Computed values

| Crystal | Symmetry | Case | Method | Remark | Result | experiment |
|---|---|---|---|---|---|---|
| Ga3PAsSb | Cm | - | PET-OMat-S (machine-learned potential) | - | enthalpy of formation -0.27 eV per atom | - |
| In3Ga2AlN6 | P3m1 | - | PET-OMat-S (machine-learned potential) | - | compression modulus 141 GPa | - |
| hafnium germanate (HfGeO4) | Pc | - | DFT (LDA) | - | me* 0.57 m₀ | - |
| AgIn | P-3m1 | under biaxial strain of +2% in the (0001) plane | DFT (r2SCAN) | doubtful: the k-mesh, or the interpolation on it, may be too coarse | DOS within ~0.2 eV of EF 0.342 states/eV per atom; average electron speed at the Fermi level 10.08 10⁵ m/s | - |
| Ag2TaNbO6 | R3 | under biaxial strain of +2% in the (11-20) plane | DFT (PBE) | - | energy relative to the unstrained structure 5.494 meV per atom; average in-plane stress (tensile positive) 3.647 GPa | - |
| Al2NP | P3m1 | under biaxial strain of +1.2% in the (10-10) plane | DFT (PBEsol) | - | cell volume per atom 15.2 Å3/atom | - |
| Ni2AlAs | Pmc21 | under biaxial strain of +2% in the (100) plane | DFT (PBEsol) | - | a 3.480 Å; unit-cell edge length b 5.679 Å; lattice constant c 5.356 Å; ρ 6.879 g/cc; avg. NN distance rNN 2.346 Å; minimum distance from Al to its nearest neighbors 2.381 Å | - |
| hcp cadmium metal | P63/mmc | - | DFT (LDA) | - | minimum optical phonon frequency ω_min at the Γ point (imaginary modes negative) 53.68 cm-1 | - |
| HfSiO4 | P-4m2 | - | DFT (r2SCAN) | doubtful: it includes the strain energy of another functional's geometry | enthalpy of formation -2.90 eV per atom | HfSiO4 (I41/amd): formation enthalpy = -2050 kJ/mol (powder, 298 K, drop solution calorimetry) |
| C40 CrSi2 | P6222 | +3% uniaxial strain along [0001] | DFT (r2SCAN) | - | cell volume per atom 11.8 Å3/atom | unstrained CrSi2 (P6422): volume = 12.02 Å³/atom (diffraction) |
| LiPbP | P42/mmc | - | DFT (PBE) | - | single-crystal elastic constant C33 49.68 GPa; single-crystal elastic constant C44 5.01 GPa | - |
| TaTi2VSi4 | Pmmm | - | DFT (PBE) | - | DOS within ~0.2 eV of EF 0.546 states/eV per atom | - |
| YScGa2O6 | P21/c | - | DFT (PBEsol) | - | mean bond length between the Ga site and its 4 nearest neighbours 1.899 Å | - |
| BaSnO2S | P4/mmm | - | DFT (PBE) | doubtful | DOS within ~0.2 eV of EF 0.092 states/eV per atom | - |
| cubic perovskite lead metastannate | Pm-3m | at 4 GPa, starting from Pmmm | DFT (PBEsol) | - | enthalpy relative to the Pm-3m phase 0.00 meV per atom | - |
| V2GeO2 | - | two-dimensional crystal | RPBE | - | calculated Eg 0.00 eV | - |
| CsRbLu2Se4 | P1 | - | PBE+D3(BJ) | - | calculated Eg 1.94 eV | - |
| rock-salt BaSe | Fm-3m | +2.4% uniaxial strain along [111] | PBE0 | - | calculated minimum direct band gap 3.761 eV | unstrained BaSe (NaCl structure, Fm-3m): smallest direct gap = 3.66 eV (2 K, at X) |
| CaPbTi2O6 | P4/mmm | - | DFT (LDA) | - | calculated Eg 1.76 eV | - |
| LaBiFe2O6 | R3 | - | DFT (LDA) | - | me* 2.19 m₀ | - |
| HfWO4 | Pc | [001], [010] shear strain component = +2.25% | DFT (r2SCAN) | doubtful: the average over energy may be far from the value at the Fermi level itself, and can even change the other way | DOS within ~0.4 eV of EF 0.330 states/eV per atom | - |
| Si2CGe | P3m1 | ε_[0001] = -1.2%, uniaxial | DFT (LDA) | - | minimum optical phonon frequency ω_min at the Γ point (imaginary modes negative) 111.5 cm-1 | - |
| TaTiRu2Co2 | Imm2 | under biaxial strain of -3% in the (010) plane | rev-vdW-DF2 | - | cell volume per atom 13.4 Å3/atom | - |
| KInP2S7 | C2 | - | DFT (PBEsol) | - | a 8.759 Å; unit-cell edge length b 9.974 Å; lattice constant c 6.318 Å; ρ 2.688 g/cc; avg. NN distance rNN 2.204 Å; ∠(a, c) of the conventional cell 99.69 deg | a = 8.751, b = 9.969, c = 6.315 Å (X-ray diffraction on a twinned crystal, on the paper's own axes); KInP2S7 (phase not stated): density = 2.686 g/cm³ (single crystal, calculated from X-ray cell) |